Computed values

Compound; Symmetry; Theory; Result; measured
YAg; Pm-3m; r2SCAN; bulk modulus B 72 GPa; bulk modulus 70.1 GPa (single crystal, from measured single-crystal elastic constants)
LaSF; P63/mmc; r2SCAN; "F 2p orbital occupancy per atom 5.5; barycentre of the filled part of the F 2p band referenced to the valence band edge E_v -3.92 eV"; -
Co5Ru; Amm2; r2SCAN; "magnetization 1.62 T; spin polarization P at the Fermi energy -48 %"; -
VOF2; P1; r2SCAN+U; "elastic stiffness constant C24 24.3 GPa; elastic stiffness constant C25 0.7 GPa; elastic stiffness constant C26 2.5 GPa; elastic stiffness constant C34 -0.7 GPa; elastic stiffness constant C35 -7.2 GPa; elastic stiffness constant C36 -3.3 GPa"; -